Measurements on Co2B (I4/mcm) find a = 5.016, c = 4.221 Å (C16 type). At the rev-vdW-DF2 level, Co2B (I4/mcm) shows a lattice constant a of 4.931 Å and a lattice constant c of 4.231 Å.

According to HSE06, corrected for spin-orbit coupling, matlockite-type BiOI has a formation energy of -0.77 eV per atom.

According to revTPSS, ZrGeTe4 (Cmc21) has a formation energy of -0.58 eV per atom.

In experiments on Cu2ZnSiS4 (Pmn21), the volume is 18.26 Å³/atom (296 K, diffraction). According to r2SCAN, wurtz-stannite Cu2ZnSiS4 has a volume of 17.9 Å³ per atom.

At the LAK level, monoclinic LaVI5O16 (P21/c) shows a magnetic moment of 0.04 μB per atom.

In experiments on CdCr2S4 (Fd-3m), the ordered moment is 3 μB (normal cubic spinel, single crystal, for Cr, 2 K, SQUID magnetometry). According to HSEsol, CdCr2S4 thiospinel has a spin moment of Cr of 2.84 μB.

Measurements on AgGaS2 (I-42d) find a formation enthalpy of -302.8 kJ/mol (298 K, EMF). At the SCAN level, chalcopyrite AgGaS2 shows a formation energy of -0.60 eV per atom.

Measurements on SeCl4 (C2/c) find a volume of 27.18 Å³/atom (diffraction). At the vdW-DF-cx level, β-SeCl4 shows a volume of 27.7 Å³ per atom.

As measured, TiSi2 (Fddd) has a bulk modulus of 148.9 GPa (single crystal, Hill average of Nakamura's measured elastic constants). At the vdW-DF3-opt2 level, C54 TiSi2 shows a bulk modulus of 144 GPa.

In the lab, GaSn0.5Ge0.5S3 (Fdd2) shows a volume of 23.79 Å³/atom (298 K, diffraction). At the HSE06 level, orthorhombic ordered GaSn0.5Ge0.5S3 (Fdd2) shows a volume of 24.8 Å³ per atom.

Measurements on Sm2Ti2O5S2 (I4/mmm) find a band gap of 2.0 eV. According to mTASK, tetragonal Sm2Ti2O5S2 (I4/mmm) (r²SCAN-relaxed geometry) (remark: 4f levels left out) has a calculated band gap of 1.69 eV.

In the lab, Mg2Si (Fm-3m) shows a bulk modulus of 55 GPa (Voigt average from measured stiffnesses). At the rev-vdW-DF2 level, Mg2Si (Fm-3m) shows a bulk modulus of 55 GPa.

Experimentally, BiOBr (P4/nmm) has a volume of 20.64 Å³/atom (diffraction). According to HSE06, tetragonal BiOBr (P4/nmm) has a volume of 23.3 Å³ per atom.

At the vdW-DF2 level, orthorhombic Al2W3O12 shows a formation energy of -2.78 eV per atom.

Experimentally, TbN (Fm-3m) has a = 4.936 Å (NaCl type). At the LDA level, rocksalt TbN shows a lattice constant a of 4.850 Å.

Experimentally, Cs2Hg3S4 (Ibam) has a = 6.278, b = 11.601, c = 14.431 Å (293 K, diffraction, on the paper's own axes). At the rVV10 level, orthorhombic Cs2Hg3S4 (Ibam) shows a lattice constant a of 6.346 Å, a lattice constant b of 11.855 Å and a lattice constant c of 14.402 Å.

In the lab, FeCr2O4 (Fd-3m) shows a saturation moment per atom of 0.12 μB (spinel). At the PBE level, cubic FeCr2O4 (Fd-3m) shows a magnetic moment of 0.14 μB per atom.

According to r2SCANh, β-SrCN2 (R-3m) (on the r2SCAN structure) has a calculated least direct gap of 5.19 eV.

At the optB86b-vdW level, monoclinic B4C (Cm) shows a volume of 7.3 Å³ per atom.

According to PBE0, hexagonal Zn2Mo3O8 (P63mc) has a formation energy of -1.85 eV per atom.

In the lab, SrCl2 (Fm-3m) shows a formation enthalpy of -828.4 kJ/mol (298 K). According to PBE0, fluorite-type SrCl2 (Fm-3m) has a formation energy of -2.70 eV per atom.

Experiment gives HfZn2 (Fd-3m) a volume of 16.34 Å³/atom (diffraction). According to HSEsol, C15 HfZn2 (Fd-3m) has a volume of 16.0 Å³ per atom.

Measurements on Na2ZnGe2Se6 (I4/mcm) find a volume of 25.62 Å³/atom (293 K, diffraction). At the RPBE level, tetragonal Na2ZnGe2Se6 (I4/mcm) shows a volume of 29.9 Å³ per atom.

At the r2SCAN0 level, HgCl (I4/mmm) (remark: the highest of several in any direction) shows a LO phonon at Γ of 297 cm⁻¹.